{"formula": "tantalum", "case": "(111) thin film, ca. 10 Å thick, outermost tantalum exchanged for gold", "xc": "GGA-PBEsol", "WF [eV]": 4.7}
{"formula": "intermetallic MgYTl(10-10)", "sg": "P-62m", "case": "19.6 Å thick", "xc": "GGA-PBE", "WF [eV]": 3.4}
{"formula": "MnP-type ruthenium arsenide(001)", "case": "12.7 Å thick", "xc": "GGA-PBEsol", "WF [eV]": 4.9}
{"formula": "ZrTiN", "sg": "Pmn21", "case": "(100) surface, 6.4 Å film", "xc": "GGA-PBE", "WF [eV]": 3.1}
{"formula": "intermetallic Hf2Ta3(001)", "sg": "C2/m", "case": "8.7 Å thick", "xc": "GGA-PBE", "WF [eV]": 3.6}
{"formula": "NiAg2Cu2Al5", "sg": "Cm", "case": "(010) surface, 8.2 Å film", "xc": "r²SCAN", "WF [eV]": 4.7}
{"formula": "tin copper oxide (SnCuO2)", "case": "freestanding sheet", "xc": "GGA-PBE", "remark": "doubtful", "WF [eV]": 5.3}
{"formula": "silver palladium oxide (Ag2PdO2)", "sg": "Immm", "case": "(010) surface plane, 4.6 Å thick", "xc": "r²SCAN", "WF [eV]": 5.0}
{"formula": "LuScPCl(11-20)", "sg": "R3m", "case": "5.7 Å thick", "xc": "GGA-PBEsol", "WF [eV]": 3.1}
{"formula": "hcp gold(0001)", "case": "12.2 Å thick", "xc": "LDA", "remark": "doubtful: the k-mesh, or the interpolation on it, may be too coarse", "WF [eV]": 5.7, "measured": "Au (Fm-3m): work function 5.2 eV (UPS)"}
{"formula": "Cu3Au-type HfIr3(111)", "case": "9.1 Å thick", "xc": "GGA-PBE", "WF [eV]": 4.9}
{"formula": "intermetallic TaV(100)", "sg": "Cmmm", "case": "6.4 Å thick", "xc": "GGA-PBE", "WF [eV]": 3.8}
{"formula": "marcasite-type RuSb2", "sg": "Pnnm", "case": "(010) surface, 13.3 Å film", "xc": "r²SCAN", "WF [eV]": 4.8}
{"formula": "intermetallic VCoAg(100)", "sg": "Imm2", "case": "4.4 Å thick", "xc": "PW91", "remark": "doubtful", "WF [eV]": 4.1}
{"formula": "lanthanum cobalt silicide (LaCoSi)", "sg": "P4/nmm", "case": "(100) surface plane, 8.1 Å thick", "xc": "GGA-PBE", "WF [eV]": 3.0, "measured": "LaCoSi (P4/nmm): work function 2.7 eV"}
{"formula": "Ni2Cu5", "sg": "C2/m", "case": "(100) surface, 8.2 Å film", "xc": "GGA-PBEsol", "WF [eV]": 4.7}